Computed values

* Ba4La4Sb3As [Amm2]: HSEsol theoretical band gap 0.00 eV
* half-Heusler TaCoSn [F-43m], (110) surface, 4.2 Å film: GGA-PBEsol work function 4.36 eV
* RuMoNb6 [I4/mmm, no. 139], Au incorporated on the Ru sublattice, 1 in 4: r²SCAN lattice constant a 4.583 Å, lattice constant c 13.11 Å, mean distance from the doped site to its 8 nearest neighbours 2.844 Å, change in volume per atom 0.818 %
* Ag8In [I4/mmm], (001) surface, 6.2 Å film: HSE06 (remark: doubtful) density of states within about 0.2 eV of the Fermi level 0.248 states/eV per atom
* ordered SnS1.5Se0.5 [C2, no. 5], Sb incorporated on the S sublattice (site 2 of 2), 1 in 18: r²SCAN0 theoretical widest gap near the Fermi level 2.737 eV, theoretical gap between filled and empty levels 2.737 eV, net spin moment of the cell 1 μB, largest spin moment on one atom 0.584 μB
* ordered Nb2Se1.5S1.5 [Pm, no. 6]: HISS+SOC density of states within about 0.4 eV of the Fermi level 0.294 states/eV per atom
* Ga4AlN3P2 [C2]: GGA-PBEsol lattice constant a 10.76 Å, lattice constant b 4.874 Å, lattice constant c 7.615 Å, density 4.773 g/cm³, mean distance to the nearest neighbour 2.026 Å, β of the conventional cell 134.4 °
* AuMgSb [I-4m2, no. 119], neutral Mg vacancy, under -2% of biaxial strain in the (001) plane, 24-atom cell: optB88-vdW density of states within about 0.4 eV of the Fermi level 0.202 states/eV per atom
* Al3Cu2PtZr3 [P-62m, no. 189]: EAM (force field) (remark: doubtful: it relaxed to a cell whose proportions differ from the given one's by over 8%) bulk modulus 112 GPa
* Zn3Ni2Pd2(10-11) [R-3m, no. 166], 3.5 Å film: GGA-PBEsol density of states within about 0.2 eV of the Fermi level 0.515 states/eV per atom
* Zn5CdTe6 [R3, no. 146], neutral Te vacancy (site 1 of 4), 24-atom cell, from the pure elements: GGA-PBEsol formation energy 2.65 eV
* Ga4AgIr3Sr2 [C222, no. 21], Si incorporated on the Ga sublattice (site 3 of 3), 1 in 12: GGA-PBEsol substitution energy -0.56 eV
* AlIn2N2As [Imm2, no. 44], neutral antisite N on the As sublattice, 30-atom cell, from the pure elements: GGA-PBEsol formation energy -0.27 eV
* AgAuK2O4(010) [Amm2, no. 38], 8.6 Å film: HSE06 electron affinity 2.90 eV
* WZn3N4 [Pmn2_1, no. 31]: DSH theoretical widest gap near the Fermi level 4.171 eV, theoretical gap between filled and empty levels 4.171 eV [experimental value: band gap 4.0 eV (powder, diffuse reflectance)]
* NbHf4C5 [C2/m, no. 12]: HSE06 density of states within about 0.4 eV of the Fermi level 0.160 states/eV per atom
* Pt2SnO6 [C2/m, no. 12], 2D sheet, 2 layers: rVV10 theoretical band gap 1.53 eV
* HfCa3Sr3O8 [C2/m, no. 12]: MACE-MPA-0 (machine-learned potential) bulk modulus 92 GPa
* BiPtSb(001) [P2_13, no. 198], 13.2 Å film: SevenNet-0 (machine-learned potential) surface energy 0.45 J/m²
* Zn4Sc5La [P4/mmm, no. 123]: r²SCAN volume 20.9 Å³ per atom
* RhAl6Ge2 [P31m], neutral Ge vacancy, 54-atom cell, from the pure elements: OFR2 (remark: doubtful: it includes the strain energy of another functional's geometry) formation energy 1.11 eV
* NiHf2C(110) [Cmcm, no. 63], 16.4 Å film: r²SCAN work function 3.39 eV
* Ir4Co5 [I4/mmm], (100) surface, 7.7 Å film: HISS (remark: doubtful: it includes the strain energy of another functional's geometry) surface energy 2.25 J/m²
* CoIrRu [I4mm, no. 107], In incorporated on the Ru sublattice, 1 in 9: HSE06 (remark: doubtful: the cells may be in different spin or electronic states, so their differences needn't come from the stated change) density of states within about 0.4 eV of the Fermi level 0.554 states/eV per atom, spin polarisation near the Fermi level -0.83 %, net spin moment of the cell 19.64 μB